Computed values

Experiment gives Al (Fm-3m) a volume of 16.41 Å³/atom (diffraction). We ran DFT-LDA on Al (Ia-3d) and found that its cell volume per atom is 23 Å³ per atom. When Sn5Si3 (Cm) is calculated with optB88-vdW, the formation enthalpy is 0.2 eV atom⁻¹. We ran MACE-MPA-0 (machine-learned potential) on RhIr2 (P-3m1) and found that its formation enthalpy is 0.0 eV atom⁻¹. We ran GGA-PBEsol on Li2Cr3TeO8 (R-3m) and found that its a is 5.872 Å, its c-axis length is 15.16 Å, its ρ_calc is 4.683 g cm⁻³, its average nearest-neighbor distance ⟨dNN⟩ is 1.991 Å, its minimum first-shell coordination distance d_min of O is 1.980 Å and its distance from oxygen to the furthest atom in its first coordination sphere is 2.104 Å. When WTaSiN (Pmm2) is calculated with GGA-PBE, the DOS within ~0.2 eV of EF is 0.380 states/eV per atom and the mean magnitude of the group velocity on the Fermi surface is 4.527 10⁵ m/s. We ran GGA-PBEsol on Li7NbO6 (R3) (biaxially strained by +1% in the (0001) plane) and found that its mh* (harmonic average over directions) is 1.198 mₑ, its ΔE vs. the undeformed cell is 1.002 meV per atom and its mean in-plane stress (negative in compression) is 1.702 GPa. When rhombohedral lanthanum oxyfluoride is calculated with PET-OMat-S (machine-learned potential), the softest optical mode frequency at q = 0 (negative if unstable) is 97.69 cm⁻¹. When CuCo2BiO4 (C2/m) (at a pressure of 10 GPa) is calculated with MACE-MPA-0 (machine-learned potential), the cell volume per atom is 11 Å³ per atom. We ran r²SCAN+D3(BJ) on Mo3ReS4Se4 (Pm) (-1.2% biaxial strain in the (001) plane) and found that its cell volume per atom is 19 Å³ per atom. When ordered Mg0.75Cd0.25O (Pm-3m) (at a pressure of 1.5 GPa) is calculated with HSE06@PBE, the computed bandgap energy is 2.7 eV. When CuPSe2 (R3m) is calculated with GGA-PBE (remark: doubtful), the DOS within ~0.2 eV of EF is 0.098 states/eV per atom. In experiments on NbN (P-6m2) at ambient pressure, the volume is 10.44 Å³/atom (diffraction). We ran GGA-PBE on WC-type niobium nitride (P-6m2) (at a pressure of 2.5 GPa) and found that its cell volume per atom is 11 Å³ per atom. In the lab, WN (P-6m2) shows a density of 15940 kg/m³ (hexagonal) and a = 2.893, c = 2.826 Å (delta, hexagonal). When WC-type tungsten mononitride is calculated with GGA-PBE, the ρ_calc is 15.87 g cm⁻³, the average nearest-neighbor distance ⟨dNN⟩ is 2.203 Å, the a is 2.867 Å, the c-axis length is 2.908 Å and the avg. NN distance at the W site (6 neighbors) is 2.203 Å. We ran GGA-PBE on Cs2PbSnBr6 (P4/mmm) (+1.2% uniaxial strain parallel to [100]) and found that its ΔE vs. the undeformed cell is 0.693 meV per atom and its uniaxial stress (+ tensile, − compressive) is 0.462 GPa. When LuCr6Ge6 (P6/mmm) is calculated with GGA-PBE, the maximum spin magnetic moment on a single atom is 0.000 μ_B. We ran GGA-PBE on LaScAl2O6 (P4/mmm) and found that its ρ_calc is 5.318 g cm⁻³, its average nearest-neighbor distance ⟨dNN⟩ is 2.003 Å, its a is 3.737 Å, its c-axis length is 7.464 Å and its avg. NN distance at the Sc site (12 neighbors) is 2.602 Å. We ran r²SCAN on KRbCd2O3 (R-3m) and found that its formation enthalpy is -0.9 eV atom⁻¹. We ran GGA-PBE on ordered Ta0.5Nb0.5Co2 (F-43m) (+1% uniaxial strain parallel to [001]) and found that its DOS within ~0.2 eV of EF is 1.530 states/eV per atom, its electron spin polarization in an energy window around EF is -11.73 %, its maximum spin magnetic moment on a single atom is 0.261 μ_B, its ΔE vs. the undeformed cell is 0.966 meV per atom and its uniaxial stress (+ tensile, − compressive) is 2.541 GPa. We ran GGA-PBE on Sn2ZrTiO6 (Amm2) (remark: without LO-TO splitting) and found that its highest-frequency Γ mode without LO–TO splitting is 826 cm⁻¹. We ran GGA-PBEsol on AgC6 (P6/mmm) and found that its cell volume per atom is 13 Å³ per atom. When CuAlMo2O8 (P2) is calculated with GGA-PBE, the computed bandgap energy is 0.6 eV. When In5As3Sb2 (R3m) is calculated with MACE-MPA-0+D3(BJ) (machine-learned potential), the C44 is 14.92 GPa. We ran GGA-PBEsol on a freestanding sheet of ordered W0.5Mo0.5S2 (uniaxial strain of +1.5% parallel to the shortest primitive vector, no Poisson relaxation) (remark: doubtful) and found that its mh* (harmonic average over directions) is 0.481 mₑ. We ran DFT-LDA on Hf2NbCr2N5 (R3m) (biaxially strained by -1% in the (0001) plane) (remark: doubtful) and found that its magnetic moment per atom is 0.4 μ_B/atom. When AlWN2 (P-3m1) is calculated with DFT-LDA, the DOS within ~0.2 eV of EF is 0.233 states/eV per atom and the mean magnitude of the group velocity on the Fermi surface is 7.332 10⁵ m/s. We ran DFT-LDA on CoAl3 (P4/mmm) and found that its DOS within ~0.2 eV of EF is 0.445 states/eV per atom, its mean magnitude of the group velocity on the Fermi surface is 5.810 10⁵ m/s, its isotropic shear modulus μ (Hill approximation) is 32.55 GPa, its Young's modulus (Voigt–Reuss–Hill average) is 89.26 GPa, its C11 is 247.5 GPa and its C12 is 65.39 GPa. We ran GGA-PBEsol on ScAl2N3 (P3m1) (biaxially strained by +2% in the (0001) plane) and found that its ΔE vs. the undeformed cell is 10.32 meV per atom and its mean in-plane stress (negative in compression) is 6.991 GPa. When a freestanding sheet of tungsten disulfide (uniaxial strain of +0.8% in the sheet plane, transverse to the shortest primitive vector) is calculated with GFN1-xTB (tight binding), the softest optical mode frequency at q = 0 (negative if unstable) is 306.0 cm⁻¹. When ordered CdS0.2Se0.8 (I-4m2) is calculated with WC, the electron effective mass is 0.06 mₑ. We ran GGA-PBEsol on RhCoAl2 (Fm-3m) and found that its softest optical mode frequency at q = 0 (negative if unstable) is 217.4 cm⁻¹. When MgSn5O6 (P4mm) (-0.75% biaxial strain in the (001) plane) is calculated with r²SCAN+D3(BJ), the strain along the (001) plane normal is 0.686 %. We ran GGA-PBEsol on CaNi2As2 (I4/mmm) and found that its formation enthalpy is -0.7 eV atom⁻¹.